First-principles data

At the DFT-PBE level, CdSnPBi (space group R3m, No. 160) shows a computed energy gap of 0.00 eV.
At the MACE-MPA-0 (machine-learned potential) level, Mo (space group Im-3m) shows an average volume per atom of 15.6 Å³/atom. Measurements on it find a volume of 15.58 Å³/atom (diffraction).